DFT results

Crystal & Space group & Method & Bulk modulus [GPa] & measured \\
\hline
tetragonal Ge1 Si1 W1 & I4mm & PET-MAD-S 1.6 (machine-learned potential) & 188 & - \\
cubic ordered Zn0.5Cd0.5Al2O4 & F-43m & MACE-MPA-0 (machine-learned potential) & 175 & - \\
cubic Hf1 O1 S1 & P2_13 & MACE-MPA-0 (machine-learned potential) & 136 & - \\
rhombohedral B2 In1 N4 Y1 & R3m & PET-OMAD-S+D3(BJ) (machine-learned potential) & 89 & - \\
orthorhombic ordered Ta0.25Nb0.75Sb & Pmm2 & MACE-MPA-0 (machine-learned potential) & 148 & - \\
fcc Co & - & DFT-LDA & 275 & bulk modulus 182 GPa (300 K) \\
FeCu & R-3m & EAM (force field) & 134 & - \\
Sc5N4P & R-3m & DFT (PBE) & 169 & - \\
trigonal Be1 S2 Zn1 & P3m1 & DFT (PBE) & 78 & - \\
monoclinic Al1 B5 Sb6 & Cm & SevenNet-0 (machine-learned potential) & 98 & - \\
Ga4P2AsSb & Pm & r2SCAN meta-GGA & 72 & - \\
trigonal Ge7 Pb1 & P3m1 & GFN1-xTB (tight binding) & 62 & - \\